First-principles data

## InCu₅P (space group P4/mmm)
PBEsol results
elastic constant C33: 189.3 GPa
elastic constant C44: 49.27 GPa
Poisson's ratio ν_H in the Hill approximation: 0.343
longitudinal acoustic velocity (polycrystalline average): 4.921 km/s
S-wave velocity of the polycrystalline material: 2.407 km/s
Debye temperature from elastic wave velocities: 338.7 K

## ilmenite-type NiMnO₃, -3% equibiaxial strain in (0001)
MGGAC results
largest local spin magnetic moment μ_spin: 2.681 μ_B
measured: unstrained NiMnO3 (R-3): ordered moment 2.2 μB (for Mn, neutron diffraction)

## LuTaS4 (space group C2/c), +1.5% uniaxial strain along [001]
HSE06 results
calculated band gap: 1.25 eV

## chalcopyrite TlCuSe₂
HSE06 results
volume per atom: 25.8 Å³ per atom
measured: volume 24.81 Å³/atom (diffraction)

## BaLaNi2As2 (space group P-3m1)
LDA results
volume per atom: 21.0 Å³ per atom

## NaKCsSb (space group P3̄m1)
HSE06 results
calculated band gap: 0.97 eV

## Al₃NiIr₂Ti₃ (space group P6̄2m)
SevenNet-l3i5 (machine-learned potential) results
volume per atom: 14.6 Å³ per atom

## Ga₂NP (space group R3m)
PET-OMat-S (machine-learned potential) results
formation enthalpy: -0.23 eV atom⁻¹

## Zr₃Te₄ (space group R3̄m)
r²SCAN+rVV10 results
volume per atom: 28.0 Å³ per atom

## GaPd (space group Pm3̄m)
HSE06 results
N(E) within ~0.2 eV of E_F: 0.293 states/eV per atom
Fermi-surface average of v_F: 10.39 10⁵ m/s

## Mg2Zn2SSe3 (space group P3m1), +1% uniaxial strain along [11-20]
PBEsol results
lowest optical-branch frequency at the BZ center (negative for an imaginary mode): 36.43 cm-1
average electronic part of the relative permittivity: 5.773
n_avg (long-wavelength limit, mean over directions): 2.403

## CuAl3P2S2 (space group P-4m2)
r²SCAN+D3(BJ)-ATM results
volume per atom: 19.2 Å³ per atom

## SnPbNa₂Cl₆ (space group R3)
PET-OMAD-S (machine-learned potential) results
K_0: 20 GPa

## ordered BeHg₀.₅Zn₀.₅Se₂ (space group P3m1)
r²SCAN results
formation enthalpy: -0.65 eV atom⁻¹

## FeInB₂O₆ (space group R3̄)
r²SCAN+rVV10 results
remark: not the ground state; doubtful
electron effective mass: 3.25 m₀

## CuAuSb (space group F4̄3m)
r²SCAN results
remark: without LO-TO splitting
highest phonon wavenumber at q = 0 (without LO–TO splitting): 148 cm-1